Computed values

Calculations on CuCl2 (space group P42/mnm) with r2SCAN+rVV10 yield a max. atomic moment of 0.57 μB, a saturation magnetisation μ_0M_s of 0.00 T and a FM stabilisation energy against the most favourable competing order of -1 meV per magnetic atom. Measurements on CuCl2 (C2/m) find an ordered moment of 0.5 μB (for Cu, at 2 K, by neutron diffraction, on a powder).
With G0W0 from r2SCAN, we obtain for Be$_{2}$B$_{2}$O$_{5}$ (space group Cmc2$_{1}$) a computed difference between the direct and fundamental G0W0 band gaps without excitonic effects of 0.22 eV.
Calculations on cubic BaFeO$_{3}$ (space group Pm-3m) with r2SCAN (remark: the crystal is unstable) yield a reaction energy for O$_{2}$ evolution of 2.08 eV per molecule.
With PBE, we obtain for MgRu$_{2}$P$_{2}$ (space group I4/mmm) a net spin moment of 0.00 μB/atom.